Simulation summary

- GeSiC2 (Pmm2): GGA-PBE density of states within about 0.2 eV of the Fermi level 0.263 states/eV per atom, mean Fermi velocity 7.526 10⁵ m/s
- HgGeO₃ (R32): GGA-PBE (remark: doubtful) density of states within about 0.2 eV of the Fermi level 0.034 states/eV per atom
- 1T-TiTe2 (P-3m1), -1.6% biaxial strain in the (0001) plane: DFT-LDA density of states within about 0.2 eV of the Fermi level 0.510 states/eV per atom, mean Fermi velocity 4.288 10⁵ m/s
- VFeN₂Cl₂ (P6̄m2), -1% uniaxial strain along [1-100]: rev-vdW-DF2 density of states within about 0.2 eV of the Fermi level 0.436 states/eV per atom, spin polarisation near the Fermi level 17.36 %, largest spin moment on one atom 3.398 μB, energy relative to the unstrained cell 0.744 meV/atom, uniaxial stress, positive in tension -1.551 GPa
- KCrF3 (Pm-3m): DFT-LDA density of states within about 0.2 eV of the Fermi level 0.186 states/eV per atom, spin polarisation near the Fermi level 100 %, largest spin moment on one atom 3.396 μB; vs experiment: KCrF3 (C2/m): ordered moment = 3.34 μB (for Cr, at 10 K, by neutron diffraction, on a polycrystal)
- W2Ta (Fmmm): PBEsol+SOC density of states within about 0.2 eV of the Fermi level 0.436 states/eV per atom, mean Fermi velocity 7.520 10⁵ m/s
- B2 TiCu (Pm-3m), started as P4/mmm: GGA-PBEsol (remark: doubtful: the run may have ended in a false, metastable or unconverged electronic or spin state) density of states within about 0.2 eV of the Fermi level 1.862 states/eV per atom, mean Fermi velocity 2.024 10⁵ m/s, largest spin moment on one atom 0.000 μB, energy relative to the P3m1 structure -137.3 meV/atom
- CaSbBr (Fmmm): GGA-PBE density of states within about 0.2 eV of the Fermi level 0.268 states/eV per atom